Computed values

crystal & symmetry & system & theory & remark & result & observed \\
\hline
CsGeB$_3$O$_7$ & Pna2$_1$, orthorhombic & - & rVV10 & - & formation enthalpy -2.33 eV atom⁻¹ & - \\
CsLu7Se11 & Cmce & - & vdW-DF2 & - & calculated band gap 1.71 eV & - \\
ZrMo$_2$ Laves phase & - & - & revTPSS & - & cell volume per atom 18.0 A^3/atom & volume = 18.36 Å³/atom (diffraction) \\
MAX-phase Ti$_2$AlN & - & - & vdW-DF3-opt2 & - & orientation-averaged shear modulus G 121 GPa; Young's modulus of a randomly oriented polycrystal 291 GPa; polycrystalline Poisson's ratio ν 0.199; C$_{11}$ 320 GPa; C$_{12}$ 70.9 GPa; C$_{13}$ 94.5 GPa & shear modulus = 112 GPa (ultrasonic pulse echo), Young's modulus = 285 GPa (211 MAX phase), Poisson's ratio = 0.18 (MAX phase, hexagonal) \\
Cs2Hg3I8 & Cm & - & vdW-DF-cx & - & cell volume per atom 44.1 A^3/atom & volume = 45.23 Å³/atom (294 K, diffraction) \\
1T-HfTe$_2$ & - & - & PBE0 & - & θ$_{Debye}$ 135 K & - \\
CsCu2I3 & Cmcm & - & revPBE & - & calculated band gap 1.88 eV & - \\
LiZnPO4 & Cc & - & HSEsol & - & optical dielectric constant 2.49 & - \\
fluorite-type TbO$_2$ & - & explicit 4f valence electrons & GGA-PBE & - & spin magnetic moment μ$_S$ on the terbium atom 6.21 Bohr magnetons & ordered moment = 6.25 μB (for Tb) \\
PtHg2 & P4/mmm & - & r²SCAN+D4 & - & formation enthalpy -0.10 eV atom⁻¹ & formation enthalpy = -44.4 kJ/mol (quoted) \\
MgZn2-type ScOs$_2$ & - & - & B3LYP & - & magnetic moment 0.16 μB/atom & - \\
L21 Ni$_2$MnGa & - & - & HSEsol & - & magnetic moment 1.50 μB/atom & saturation moment per atom = 1.04 μB \\
NiSO4·H2O & C2/c & - & B3LYP & - & spin magnetic moment μ$_S$ on the nickel atom 1.73 Bohr magnetons & - \\
Rb$_2$ZrF$_6$ & P-3m1, trigonal & - & r²SCANh & the highest polar mode's & TO phonon frequency at Γ 505 cm⁻¹ & - \\
filled skutterudite CeFe4P12 & Im-3, no. 204 & - & PBE+U & - & a-axis lattice constant 7.793 Å & a = 7.792 Å (filled skutterudite, cubic, single crystal, 297 K, X-ray azimuthal scan of 002 reflection) \\
2H-SnS$_2$ & - & - & OFR2 & - & a-axis lattice constant 3.655 Å; cell length c 6.103 Å & a = 3.646, c = 5.88 Å (CdI2 type) \\
wurtz-stannite AgCd$_2$GaS$_4$ & - & - & revTPSS & - & a-axis lattice constant 8.206 Å; b-axis length 6.953 Å; cell length c 6.638 Å & a = 8.139, b = 6.939, c = 6.601 Å (on the paper's own axes) \\
rock-salt EuO & - & - & rVV10 & - & formation enthalpy -3.04 eV atom⁻¹ & formation enthalpy = -607.1 kJ/mol, or -3.146 eV/atom (powder, 298 K, solution microcalorimetry in HCl) \\
BaZnP2O7 & P-1 & - & HSE06+D3 & - & cell volume per atom 12.7 A^3/atom & volume = 13.01 Å³/atom (diffraction) \\
chalcanthite (CuSO$_4$·5H$_2$O) & - & - & vdW-DF3-opt2 & - & cell volume per atom 8.5 A^3/atom & volume = 8.55 Å³/atom (295 K, diffraction) \\
CaTa4O11 & P6322 & - & B3LYP & - & optical dielectric constant 4.44 & - \\
defect chalcopyrite ZnGa2Se4 & I-4 & on the r2SCAN structure & HSE06 with spin-orbit coupling & - & calculated minimum vertical gap between the valence and conduction bands 2.37 eV & band gap = 2.2 eV (defect chalcopyrite, 298 K, approximate) \\
Hg$_3$AsS$_4$Br & P6$_3$mc, hexagonal & - & r²SCAN & - & a-axis lattice constant 7.502 Å; cell length c 9.620 Å & a = 7.43, c = 9.364 Å (hexagonal) \\
omeiite (OsAs$_2$) & - & geometry: r2SCAN & DD-RSH-CAM with spin-orbit coupling & - & calculated minimum vertical gap between the valence and conduction bands 1.38 eV & - \\